When an arsenic substitutional on antimony (next to 3 Al and 1 Ga) in InGa$_{2}$AlSb$_{4}$ in P3m1, #156 (1 in 16) is calculated with PBE, the lattice constant a is 4.440 Å, the lattice constant c is 14.62 Å, the mean distance from the doped site to its 4 nearest neighbours is 2.573 Å and the change in volume per atom is -1.480 %.
We ran PBE on tungstia in Pm$\bar{3}$m, #221 and found that its lattice constant a is 3.834 Å. Measurements on WO3 (Pm-3m) find a = 3.772 Å (powder).
We ran PBE on a (110) slab of dimagnesium plumbide (about 10 Å thick) and found that its lattice constant a is 4.890 Å, its lattice constant b is 6.915 Å, its mean distance to the nearest neighbour is 2.957 Å and its height between the outermost atoms is 7.823 Å.
We ran PBE+D3(BJ) on TaWS$_{4}$ in P$\bar{6}$m2, #187 (under +1% of biaxial strain in the (0001) plane) and found that its lattice constant a is 3.260 Å and its lattice constant c is 12.00 Å.
We ran PBE+D3(BJ) on an arsenic substitutional on sulfur (next to 3 Mo) in TaMoS$_{2}$Se$_{2}$ in P3m1, #156 (under -1.5% of biaxial strain in the (0001) plane, 1 in 8) and found that its lattice constant a is 3.241 Å, its lattice constant c is 12.29 Å, its mean distance from the doped site to its 3 nearest neighbours is 2.542 Å and its change in volume per atom is -0.953 %.
We ran PBE on ScCu2InO4 in P-3m1 and found that its lattice constant a is 3.289 Å and its lattice constant c is 11.56 Å.
When PtSTe in P3m1 is calculated with PBEsol, the lattice constant a is 3.832 Å, the lattice constant c is 4.754 Å, the density is 9.744 g/cm³, the mean distance to the nearest neighbour is 2.536 Å and the shortest distance between two atoms is 2.484 Å.
We ran r2SCAN on HfTi$_{3}$Si$_{3}$Ge in Pm, #6 and found that its lattice constant a is 5.083 Å, its lattice constant b is 3.686 Å and its lattice constant c is 6.667 Å.
We ran PBEsol on In4P2AsSb in P1 and found that its lattice constant a is 4.292 Å, its lattice constant b is 7.458 Å and its lattice constant c is 7.477 Å.
We ran PBEsol on a nitrogen substitutional on carbon (next to 3 Si and 1 Ta) in TaSiC$_{2}$ in P6$_{3}$mc, #186 (1 in 16) and found that its lattice constant a is 3.170 Å, its lattice constant c is 11.10 Å, its mean distance from the doped site to its 4 nearest neighbours is 1.992 Å and its change in volume per atom is -0.558 %.
When ZrTa4C5 in C2/m is calculated with PBEsol, the lattice constant a is 10.51 Å, the lattice constant b is 3.167 Å, the lattice constant c is 7.763 Å, the density is 12.93 g/cm³, the mean distance to the nearest neighbour is 2.217 Å and the β of the conventional cell is 119.5 °.
When a tellurium substitutional on bromine in ordered Cs$_{0.25}$K$_{0.75}$Br in Im$\bar{3}$m, #229 (1 in 16) is calculated with PBE, the lattice constant a is 8.336 Å, the mean distance from the doped site to its 8 nearest neighbours is 3.694 Å and the change in volume per atom is 1.624 %.